Simulation summary

Within DFT-r2SCAN, half-Heusler LaPtBi is found to have an aggregate compressional wave velocity VP of 3.481 km/s, a polycrystalline transverse sound velocity of 1.795 km/s and an elastic Debye temperature θD of 197.4 K. Within DFT-PBE, wurtzite SiC is found to have an aggregate compressional wave velocity VP of 12.05 km/s, a polycrystalline transverse sound velocity of 7.615 km/s and an elastic Debye temperature θD of 1137 K. As measured, SiC (3C, F-43m) has a Debye temperature of 1200 K (quoted as acoustic-phonon Debye temperature, approximate). As measured, SiC (phase not stated) has a transverse speed of sound of 7.27 km/s. As measured, SiC (α, P63mc) has a longitudinal speed of sound of 12200 m/s (ceramic). Within GFN1-xTB (tight binding), LiPt7 [#225] is found to have an aggregate compressional wave velocity VP of 3.428 km/s, a polycrystalline transverse sound velocity of 1.234 km/s and an elastic Debye temperature θD of 166.8 K. Within SevenNet-l3i5 (machine-learned potential), rock-salt ZnO is found to have an aggregate compressional wave velocity VP of 6.165 km/s, a polycrystalline transverse sound velocity of 3.011 km/s and an elastic Debye temperature θD of 464.2 K. Experimentally, ZnO (P63mc) has a longitudinal speed of sound of 5.96 km/s (Voigt-Reuss-Hill average of measured elastic constants). Experimentally, ZnO (ZnO structure, P63mc) has a transverse speed of sound of 2.8 km/s (polycrystal). Experimentally, ZnO (wurtzite, P63mc) has a Debye temperature of 419.1 K (298 K, from elastic constants, Hill average of single-crystal elastic constants, ultrasonic pulse). fluorite-type Al2Cu was studied in MACE-MPA-0 (machine-learned potential), where its aggregate compressional wave velocity VP equals 6.475 km/s, its polycrystalline transverse sound velocity equals 3.598 km/s and its elastic Debye temperature θD equals 472.0 K. In experiments on Al2Cu (I4/mcm), the Debye temperature is 402 K (single crystal, from elastic constants, pulse-echo-overlap elastic constants at 4.2 K). Ca6SnBiN2 [#225] was studied in PET-OMat-S (machine-learned potential), where its aggregate compressional wave velocity VP equals 5.169 km/s, its polycrystalline transverse sound velocity equals 3.178 km/s and its elastic Debye temperature θD equals 363.8 K. zinc-blende MgSe [F-43m] was studied in MACE-MPA-0 (machine-learned potential), where its aggregate compressional wave velocity VP equals 4.872 km/s, its polycrystalline transverse sound velocity equals 2.452 km/s and its elastic Debye temperature θD equals 272.6 K. half-Heusler VRuSb [F-43m] was studied in r²SCAN+SOC, where its aggregate compressional wave velocity VP equals 5.430 km/s, its polycrystalline transverse sound velocity equals 2.532 km/s and its elastic Debye temperature θD equals 323.5 K. Within PBEsol+D3(BJ), Sr3PBi [#221] is found to have an aggregate compressional wave velocity VP of 3.849 km/s, a polycrystalline transverse sound velocity of 2.318 km/s and an elastic Debye temperature θD of 232.3 K. Within DFT-PBE, gray Se (remark: doubtful) is found to have an aggregate compressional wave velocity VP of 2.112 km/s, a polycrystalline transverse sound velocity of 1.260 km/s and an elastic Debye temperature θD of 135.2 K. In the lab, it shows a longitudinal speed of sound of 3350 m/s (293 K) and a Debye temperature of 152.5 K (trigonal, single crystal, calorimetric). In the lab, Se (amorphous) shows a transverse speed of sound of 0.96 km/s (290 K). Within SevenNet-l3i5 (machine-learned potential), cubic PbHfO3 (optimized from Pm-3m input geometry) is found to have an aggregate compressional wave velocity VP of 5.236 km/s, a polycrystalline transverse sound velocity of 2.862 km/s and an elastic Debye temperature θD of 391.0 K. NbPtSi [#216] was studied in MACE-MPA-0 (machine-learned potential), where its aggregate compressional wave velocity VP equals 4.622 km/s, its polycrystalline transverse sound velocity equals 1.391 km/s and its elastic Debye temperature θD equals 180.6 K.